Formula & Space group & observed & Method & Volume [Å^3/atom] \\
\hline
Ag$_2$BiInTe$_4$ & I-42m & - & r2SCAN+rVV10 & 35.5 \\
Ca$_2$MgAl$_3$ & R-3m & - & PBEsol & 22.2 \\
Mg$_2$PdAs & Fm-3m & - & r2SCAN & 17.3 \\
TlGaS$_2$ & I-4m2 & - & HSE06 & 23.5 \\
K$_2$CuNbS$_4$ & Fddd & volume 26.50 Å³/atom (diffraction) & r2SCAN+rVV10 & 25.6 \\
K5Mo4O14F & C2/c & volume 16.63 Å³/atom (293 K, diffraction) & r2SCAN & 16.6 \\
MnFe$_4$CoSi$_2$ & R3m & - & r2SCAN & 11.1 \\
Ca3GeS4 & R3m & - & r2SCAN+rVV10 & 22.7 \\
Mg5HgGa3Al & P4mm & - & r2SCAN & 19.0 \\
SnGeO$_3$ & R-3 & - & r2SCAN+rVV10 & 14.6 \\
SrSn(CO3)2 & R3m & - & r2SCAN & 12.6 \\
Sr3Pd3GeP2 & P-6m2 & - & r2SCAN+rVV10 & 22.5 \\
LuAgCdSe$_3$ & Imm2 & - & r2SCAN+rVV10 & 22.9 \\
Ca$_4$SnTe$_5$ & I4/m & - & r2SCAN & 32.7 \\
GeSiO$_4$ & I-4 & - & PBEsol & 15.4 \\
(N$_2$O$_4$)(Br$_2$) & P-1 & - & r2SCAN+D4 & 19.2 \\
Ba2ThMn2Sb4 & C2/m & - & r2SCAN & 32.8 \\
Ag$_3$Sb$_2$Br$_9$ & P3 & - & r2SCAN & 33.4 \\
Rb$_2$ZnTiSe$_4$ & C2 & - & r2SCAN & 31.8 \\
Ba$_3$PbS$_4$ & I4/mmm & - & r2SCAN & 31.5 \\
Mg$_4$Pt$_5$ZnGe$_5$ & I-4 & - & PBEsol & 18.0 \\
La$_4$AuSbO$_4$ & P4/mmm & - & r2SCAN & 22.1 \\
Th$_2$AlH$_4$ & I4/mcm & - & r2SCAN & 13.6 \\
NdOBr & R-3m & NdOBr (P4/nmm): volume 20.49 Å³/atom (diffraction) & r2SCAN+rVV10 & 23.0 \\